Simulation summary

Compound	Symmetry	System	Functional	Remark	Result	measured
rutile SnO2	P42/mnm	+2.4% biaxial strain in the (110) plane	rigid-ion Morse (force field)	-	E_strained − E_unstrained 20.57 meV per atom; average in-plane stress (tensile positive) 10.92 GPa	-
monoclinic Sc2GaAlSe6	Cm	-	HSEsol	-	calculated lowest direct bandgap 1.160 eV	-
calcite-type VBO3	R-3c	+2.4% biaxial strain in the (0001) plane	DFT-PBEsol	-	net magnetic moment μ 0.40 μB per atom	unstrained VBO3 (R-3c): saturation moment per atom = 0.362 μB (single crystal, static magnetisation)
Cd2SnO4	Fd-3m	-	DFT-r2SCAN	-	volume 14.0 Å³ per atom	Cd2SnO4 (Pbam): volume = 12.51 Å³/atom (diffraction)
trigonal CuBiTe2	P3m1	-	DFT (LDA)	-	volume 31.4 Å³ per atom	-
rhombohedral ordered Cr2S1.5Se1.5	R3	+1.6% uniaxial strain parallel to [0001]	DFT-r2SCAN	-	volume 18.8 Å³ per atom	-
rhombohedral InGaCdO4	R3m	-	DFT-PBEsol	doubtful	relative permittivity εr (electronic contribution, averaged over directions) 5.368; n∞ (orientational average) 2.317	-
MnFe3P4O16	Pm	-	DFT-r2SCAN	-	largest single-site spin moment (m_max) 4.170 Bohr magnetons	-
LiAuS	Fddd	+3% biaxial strain in the (100) plane, other dimensions held	HSE06@PBE	-	calculated lowest direct bandgap 2.338 eV	-
monoclinic ditantalum pentoxide	C2/m	-	DFT-PBEsol	-	volume 17.9 Å³ per atom	Ta2O5 (Pmmm): volume = 12.73 Å³/atom (diffraction)
orthorhombic NbW	Cmmm	-	PET-MAD-S 1.6 (machine-learned potential)	-	lowest optical phonon frequency at Γ (imaginary shown as negative) 145.3 cm-1	-
Sn2GeSiTe8	Pmmm	-	r2SCAN+rVV10	doubtful: it includes the strain energy of another functional's geometry	E_form 0.19 eV/atom	-
orthorhombic aluminum(III) oxide	Pna21	+1% biaxial strain parallel to (001)	r2SCAN+D3(BJ)-ATM	-	average electron effective mass 0.39 m₀	-
2H-copper aluminum dioxide	P63/mmc	+1% biaxial strain parallel to (0001)	DFT-PBEsol	doubtful	perpendicular strain ε⊥ along the (0001) normal -0.340 %	-
Cd6S3SeTe2	P3m1	-	Stillinger-Weber (force field)	without LO-TO splitting	maximum zone-center phonon frequency (no LO-TO splitting) 361 cm-1	-
HfVSiGe	Pmm2	-	PET-OMAD-S (machine-learned potential)	-	lowest optical phonon frequency at Γ (imaginary shown as negative) 48.43 cm-1	-
AlCu	Pm-3m	at 8 GPa	DFT-PBE	-	volume 12.6 Å³ per atom	AlCu (C2/m) at ambient pressure: volume = 14.03 Å³/atom (diffraction)
hexagonal ordered Ge1.5Si1.5N4	P-6	-	vdW-DF2	doubtful: it includes the strain energy of another functional's geometry	E_form -0.48 eV/atom	-
tetragonal ZrFeAuIn	P4mm	-	PET-OMat-S (machine-learned potential)	-	E_form -0.21 eV/atom	-
Ta4Nb3C7	R-3m	+3% biaxial strain in the (0001) plane, other dimensions held	DFT-PBE	-	DOS near EF (about ±0.4 eV) 0.350 states/eV per atom	-
α-quartz germanium(IV) oxide	P3221	-	PET-OMat-S (machine-learned potential)	-	lowest optical phonon frequency at Γ (imaginary shown as negative) 115.4 cm-1	-
Cs3Sb	P63/mmc	-	DFT-PBE	-	calculated bandgap 0.00 eV	Cs3Sb (cubic): band gap = 1.6 eV
hexagonal dinickel germanide	P63/mmc	constrained to the Pd2Ge lattice	DFT-PBEsol	-	net magnetic moment μ 0.00 μB per atom	-
Ta2W2Ge3Si5	Pm	+2.4% uniaxial strain along [001]	PET-OMAD-S (machine-learned potential)	-	E_strained − E_unstrained 8.842 meV per atom; σ_uniaxial (tensile > 0) 7.839 GPa	-